{"formula": "Ca2Sb2O7", "sg": "Imma", "xc": "Boltzmann equation in the hybrid HSE06", "share of the lattice thermal conductivity that is tunnelling between modes at 300 K by the Boltzmann equation in HSE06 [%]": 24.00, "ratio of the best direction's lattice thermal conductivity to the worst's at 300 K by the Boltzmann equation in HSE06": 1.36, "lattice thermal conductivity in its worst direction at 300 K by the Boltzmann equation in HSE06 [W/(m K)]": 2.41, "mean width of the phonons, as a share of their frequency, at 300 K by the Boltzmann equation in HSE06 [%]": 4.80, "mean lattice thermal conductivity in HSE06 at 300 K [W/(m K)]": 2.81}
{"formula": "orthorhombic RuGa2", "sg": "Fddd", "xc": "Boltzmann equation in the hybrid HSE06", "share of the lattice thermal conductivity that is tunnelling between modes at 300 K by the Boltzmann equation in HSE06 [%]": 3.70, "ratio of the best direction's lattice thermal conductivity to the worst's at 300 K by the Boltzmann equation in HSE06": 1.71, "lattice thermal conductivity in its worst direction at 300 K by the Boltzmann equation in HSE06 [W/(m K)]": 6.31, "mean width of the phonons, as a share of their frequency, at 300 K by the Boltzmann equation in HSE06 [%]": 1.09, "mean lattice thermal conductivity at 300 K by the Boltzmann equation in HSE06 [W/(m K)]": 7.87, "mean lattice thermal conductivity in HSE06 at 300 K in grains of 20 nm [W/(m K)]": 3.89, "lab value": "thermal conductivity = 7 W/(m K) (polycrystal, 95% dense, 295 K, laser flash)"}